{"formula": "GeSi4C5", "sg": "P3m1", "xc": "optB88-vdW", "electron effective mass [m0]": 0.34}
{"formula": "Zr4WC5", "sg": "R-3m", "xc": "PBE", "enthalpy of formation [eV/atom]": -0.73}
{"formula": "ZrTaNb4N6", "sg": "No. 12", "case": "pressurized to 5 GPa", "xc": "PBEsol", "density of states within about 0.4 eV of the Fermi energy [states/eV per atom]": 0.320}
{"formula": "ZrTiO4", "sg": "No. 216", "case": "at the lattice parameters of GeTiO4", "xc": "r²SCAN0", "theoretical Eg^dir [eV]": 7.578, "experiment": "unstrained ZrTiO4 (alloy, Pbcn): band gap 3.65 eV (diffuse reflectance at room temperature)"}
{"formula": "AuAg9InSn", "sg": "P4mm", "xc": "PET-OMAD-S (machine-learned potential)", "Hill-averaged shear modulus GH [GPa]": 28.60, "E_Hill [GPa]": 78.68, "elastic constant C11 [GPa]": 132.1, "elastic constant C12 [GPa]": 92.05, "elastic constant C13 [GPa]": 92.46, "elastic constant C33 [GPa]": 130.9}
{"formula": "BeZnSeTe", "sg": "P3m1", "xc": "PBE", "direction-averaged hole mass mh (harmonic mean) [m0]": 0.323, "Hill-averaged shear modulus GH [GPa]": 32.39, "E_Hill [GPa]": 81.55, "elastic constant C11 [GPa]": 101.5, "elastic constant C12 [GPa]": 36.33}
{"formula": "MgZnTe2", "sg": "P3m1", "xc": "PBEsol", "enthalpy of formation [eV/atom]": -0.59}
{"formula": "TaWMoN3", "sg": "No. 146", "case": "-1.5% biaxial strain parallel to (0001)", "xc": "optB88-vdW", "theoretical band gap [eV]": 0.00}
{"formula": "CaSiO3", "sg": "No. 221", "case": "at the lattice parameters of PbSiO3", "xc": "r2SCAN", "Hill-averaged shear modulus GH [GPa]": 115.0, "E_Hill [GPa]": 272.6, "elastic constant C11 [GPa]": 220.2, "elastic constant C12 [GPa]": 105.9, "elastic constant C44 [GPa]": 183.2}
{"formula": "SnSi4C3Ge2", "sg": "No. 160", "case": "pressurized to 4 GPa", "xc": "GFN1-xTB (tight binding)", "density of states within about 0.2 eV of the Fermi energy [states/eV per atom]": 0.121}
{"formula": "AgNO3", "sg": "No. 161", "case": "uniaxial strain ∥ [0001]: -1%", "xc": "PBEsol", "total energy per atom referenced to zero strain [meV atom⁻¹]": 0.156, "uniaxial stress σ (positive in tension) [GPa]": -0.196}
{"formula": "WMoTe4", "sg": "Cm", "case": "+1.6% uniaxial strain along [010]", "xc": "PBE", "theoretical Eg^dir [eV]": 1.014}
{"formula": "MgCo2O3", "sg": "No. 156", "xc": "rigid-ion Morse (force field)", "remark": "without LO-TO splitting", "highest-frequency Γ mode without LO–TO splitting [1/cm]": 668}
{"formula": "SrPbZrSnO6", "sg": "No. 82", "xc": "PBEsol", "volumetric mass density [g/cc]": 7.332, "average nearest-neighbour interatomic distance [Å]": 2.174, "lattice constant a [Å]": 5.733, "lattice constant c [Å]": 8.278, "average of the 6 shortest interatomic distances from the Sn site [Å]": 2.063}
{"formula": "MgS", "sg": "P63mc", "xc": "PBEsol", "electron effective mass [m0]": 0.25}
{"formula": "RbN2", "sg": "No. 139", "xc": "PET-OMat-S (machine-learned potential)", "lowest Γ-point phonon frequency excluding acoustic modes (imaginary reported as negative) [1/cm]": 139.2}
{"formula": "WNb3", "sg": "No. 166", "xc": "r2SCAN", "mean atomic volume [Å^3/atom]": 17.3}
{"formula": "ZrCuSiAs", "sg": "No. 129", "case": "(001) biaxial strain, ε∥ = +2%, ε⊥ = 0", "xc": "r2SCAN", "theoretical band gap [eV]": 0.00}
{"formula": "tetrataenite (FeNi)", "xc": "PBEsol", "density of states within about 0.2 eV of the Fermi energy [states/eV per atom]": 0.621, "average band velocity magnitude at EF [10⁵ m/s]": 4.495, "spin polarization ratio near the Fermi energy [%]": -35.21, "maximum site-projected spin moment [μB]": 2.564, "experiment": "Fe0.5Ni0.5 (alloy, Fm-3m): ordered moment 2.54 μB (single crystal, for Fe, 300 K, disordered, neutron scattering)"}
{"formula": "Nb4CN3", "sg": "No. 31", "xc": "PET-MAD-S 1.6 (machine-learned potential)", "Hill-averaged shear modulus GH [GPa]": 185.6, "E_Hill [GPa]": 452.0, "largest normal-mode wavenumber at the simulation cell's Brillouin-zone center [1/cm]": 704.0, "energy difference ΔE with respect to the Pmm2 ordered configuration [meV atom⁻¹]": 6.027, "Poisson's ratio νH in the Hill approximation": 0.218, "longitudinal wave velocity of the polycrystalline aggregate [km s⁻¹]": 7.952}
{"formula": "WSeTe", "sg": "No. 186", "case": "-2.25% biaxial strain parallel to (0001)", "xc": "r²SCAN+D3(BJ)-ATM", "total energy per atom referenced to zero strain [meV atom⁻¹]": 14.84, "⟨σ∥⟩ (tension positive) [GPa]": -4.740}
{"formula": "Lu", "sg": "No. 194", "case": "uniaxial strain ∥ [0001]: -0.75%", "xc": "PET-OMAD-S (machine-learned potential)", "remark": "without LO-TO splitting", "highest-frequency Γ mode without LO–TO splitting [1/cm]": 115}
{"formula": "ScGa2AlO6", "sg": "No. 146", "case": "(0001) biaxial strain, ε∥ = -2.25%, ε⊥ = 0", "xc": "PBEsol", "static dielectric constant": 13.6}
{"formula": "Co2Pd", "sg": "No. 187", "xc": "PBE", "density of states within about 0.2 eV of the Fermi energy [states/eV per atom]": 0.926, "spin polarization ratio near the Fermi energy [%]": -68.92, "maximum site-projected spin moment [μB]": 1.909}